compound, space group, system, method, result, experiment
zinc-blende magnesium telluride, -, -, PBE+D3(BJ), m_e* 0.16 mₑ, -
monoclinic Bi₇As₃, #8, "-3% biaxial strain in the (010) plane, other dimensions held", GGA-PBE, computed band gap 0.0 eV, -
Sn6C5Ge, P3m1, -, r2SCAN+rVV10, ΔH_f 0.7 eV atom⁻¹, -
tetragonal Pb₂ZnS₂Te, #107, -, PBEsol+SOC, average DOS within approximately ±0.2 eV of the Fermi level 0.203 states/eV per atom, -
hexagonal zinc monosulfide (ZnS), #186, -0.8% biaxial strain in the (11-20) plane, Stillinger-Weber (force field), strain-induced change in total energy 0.802 meV per atom; average in-plane stress (tensile positive) -0.821 GPa, -
orthorhombic ordered Si₀.₁₂₅Ge₀.₈₇₅, #25, -, GGA-PBE, lowest ω_opt(Γ) (< 0 if imaginary) 71.96 cm⁻¹, -
beta-trisilicon tetranitride, -, -1.5% biaxial strain in the (10-10) plane, HSE06@PBE, computed lowest direct bandgap 6.242 eV, "unstrained Si3N4 (cubic spinel, Fd-3m): band gap = 4.8 eV (powder, soft X-ray absorption and emission spectroscopy)"
SnGeS2Se2, -, sheet, HSE06 hybrid DFT, computed lowest direct bandgap 1.125 eV, -
orthorhombic MnFeNi₂, #25, -, MACE-MPA-0 (machine-learned potential), ΔH_f 0.0 eV atom⁻¹, -
trigonal Pb₃GeSn₂, #156, -, r2SCAN meta-GGA, volume per atom 36 Å^3/atom, -
tetragonal MnCoPd₃Ni₃, #99, -, PET-OMat-S (machine-learned potential), volume per atom 13 Å^3/atom, -
cubic Co₃ZnC, #221, -, r2SCAN meta-GGA, average DOS within approximately ±0.2 eV of the Fermi level 0.684 states/eV per atom; near-E_F spin polarization -53.41 %; largest atomic spin magnetic moment 1.596 μ_B, -
cubic ZnCuRh₄O₈, #216, -, GGA-PBE, volume per atom 11 Å^3/atom, -
SrHBr, P4/nmm, -, GW (G0W0 from PBE), computed band gap 5.6 eV, -
orthorhombic CaFeB₃O₇, #67, -, PBE+U, "computed E_CBM − E_VBM over the mesh k-points only (may exceed the true E_g, taken as 0 if below 0.1 eV) 2.57 eV", -
cubic ordered Mg₀.₅Cd₀.₅Al₂O₄, #216, "+3% biaxial strain in the (001) plane, other dimensions held", GGA-PBE, strain-induced change in total energy 20.09 meV per atom; average in-plane stress (tensile positive) 10.10 GPa, -